crystal, space group, case, method, remark, result, experimental value
zinc telluride, F-43m, -, PET-OMat-S (machine-learned potential), -, shear modulus (VRH average) 18.65 GPa; E_VRH 48.59 GPa; elastic stiffness c11 55.90 GPa; elastic stiffness c12 33.51 GPa; elastic stiffness c44 26.26 GPa; Voigt-Reuss-Hill Poisson ratio ν_VRH 0.302, "shear modulus = 23.4 GPa, Young's modulus = 61.1 GPa, C11 = 71.5 GPa (cubic, single crystal, 298 K), C12 = 40.7 GPa (300 K), C44 = 31.2 GPa (cubic), Poisson's ratio = 0.3 (isotropic average of measured elastic constants)"
Tl2SiF6, Fm-3m, -, PBEsol, -, average volume per atom 16.5 Å³/atom, -
FeZrSr2O6, Fm-3m, -, LAK, -, formation energy -2.90 eV atom⁻¹, -
Sn2Cs2Br3I3, Pmmm, -, PBE, -, length of lattice vector a 5.887 Å; b-axis lattice constant 6.147 Å; cell parameter along the c axis 12.65 Å; density 4.078 g cm⁻³; nearest-neighbor distance averaged over all atoms 3.265 Å; shortest Cs–X distance (X in the first shell) 4.219 Å, -
Ti2CSn MAX phase, P63/mmc, "+1.6% biaxial strain in the (0001) plane, other dimensions held", PET-MAD-S 1.6 (machine-learned potential), without LO-TO splitting, maximum zone-center phonon frequency (no LO-TO splitting) 548 cm⁻¹, -
Ni8SiGe3, P-6m2, -, optB88-vdW, doubtful: it includes the strain energy of another functional's geometry, formation energy -0.25 eV atom⁻¹, -
In2GaSb3, Imm2, -, PET-OMat-S (machine-learned potential), -, shear modulus (VRH average) 19.34 GPa; E_VRH 49.52 GPa; Voigt-Reuss-Hill Poisson ratio ν_VRH 0.281; empirical-model Hv 2.920 GPa; longitudinal acoustic velocity (polycrystalline average) 3.436 km/s; transverse wave speed cT in a polycrystalline solid 1.898 km/s, -
La2PdZn, P4/mmm, -, BLYP, -, formation energy -0.59 eV atom⁻¹, -
AlInO3, R32, -, PBE+D3, -, formation energy -2.24 eV atom⁻¹, -
PbGe, F-43m, "(110) plane strained biaxially by +2.25%, remaining dimensions unchanged", PBE, -, DOS near EF (about ±0.2 eV) 0.218 states/eV per atom; mean Fermi velocity ⟨vF⟩ 7.530 10⁵ m/s; energy difference ΔE with respect to the unstrained lattice 8.482 meV per atom; mean in-plane normal stress in the tension-positive convention 1.812 GPa, -
BiSbTe3, -, sheet, PBE+rVV10L, -, IP 5.22 eV, -
SnGe3HfSiAs8, Pm, -, PBE, -, formation energy 0.09 eV atom⁻¹, -
wurtzite gallium(III) arsenide, -, -, PW91, without LO-TO splitting, maximum zone-center phonon frequency (no LO-TO splitting) 254 cm⁻¹, "GaAs (P63mc): highest zone-centre phonon = 267 cm⁻¹ (nanostructure, Raman scattering at room temperature)"
In2Zn2O5, -, "2D sheet, using the Cd2In2O5 cell parameters", PBEsol, -, IP 7.58 eV, -
FeCo2Ni, P4/mmm, -0.5% biaxial strain in the (100) plane, revTPSS, -, magnetic moment per atom 1.64 μB/atom, -
Si3GeSn2, Imm2, -, MS2, -, orientationally averaged effective hole mass (harmonic average) 0.153 m_0, -